compound  symmetry  case  theory  result  experimental value
SnGeSi  P1  In-for-Sn substitution (In_Sn) (next to 3 Ge and 1 Si), 1 in every 8 substituted  PBEsol  cell parameter a 4.082 Å; unit-cell parameter b 7.279 Å; unit-cell parameter c 10.99 Å; average bond length at the dopant site (4 nearest neighbors) 2.605 Å; volumetric strain based on volume per atom -0.429 %  -
CrMo₃N₄  P3̄m1  -  optB88-vdW  average DOS within approximately ±0.4 eV of the Fermi level 0.500 states/eV per atom  -
NiCoSi₂  P2₁  (100) slab, d_slab = 8.8 Å  r²SCAN+rVV10  workfunction 5.11 eV  -
TlMg₂Ba  Fm3̄m  Hg-for-Tl substitution (Hg_Tl), 1 in every 8 substituted  r²SCAN  substitution energy E_sub -0.14 eV  -
Al₄Co₃  Cm  (010) slab, d_slab = 6.8 Å  PBEsol  specific surface energy 2.37 J m-2  -
MoW₂Si₆  -  slab model of the (001) surface, ~10 Å thick ({100} of the parent tetragonal lattice), outermost W replaced by Hf  LDA  magnetization M 0.00 μB per atom  -
2H-carborundum  P6₃mc  (101̄0) slab, 13.4 Å slab, dangling bonds saturated with H  HSE06@PBE  theoretical lowest direct band-gap energy E_dir 3.935 eV  bulk SiC (3C, F-43m): smallest direct gap = 6.0 eV (298 K)
Pb2SiGeO6  Cm  -  LDA  theoretical energy gap 0.00 eV  -
Li3N  P6/mmm  (10-10) surface, 12.5 Å film  r²SCAN+D3(BJ)  ionization energy 2.84 eV  -
GaInNAs  P3m1  (112̄0) slab, d_slab = 7.1 Å  LDA  avg. NN distance r_NN 2.131 Å; separation of the film's two opposite outermost atomic planes 6.716 Å; smallest interatomic separation 1.885 Å  -
ordered LiTa₀.₅Nb₀.₅O₃  R3  Zr-for-Ta substitution (Zr_Ta), 1 in every 4 substituted  r²SCAN  total magnetic moment per cell 1 μ_B; maximum site-projected spin moment 0.124 μ_B  -
B2 cobalt monoaluminide  -  Zn-for-Al substitution (Zn_Al), Zn doping level: 25%  PBE  average DOS within approximately ±0.4 eV of the Fermi level 0.483 states/eV per atom  -
Ta₂HfC₃  Immm  (001) slab, d_slab = 9.6 Å  r²SCAN  average DOS within approximately ±0.2 eV of the Fermi level 0.342 states/eV per atom  -
HfVO4  Pc  (010) surface, 14.8 Å film  PBE  ionization energy 4.75 eV  -
Sc3NSe3  P-62m  neutral N vacancy, 28-atom cell, from the pure elements  PBE+D3(BJ)  E_form 1.49 eV  -
α-dilithium oxide  -  -  rigid-ion Morse (force field)  cell volume per atom 8.2 Å³/atom  volume = 8.19 Å³/atom (diffraction)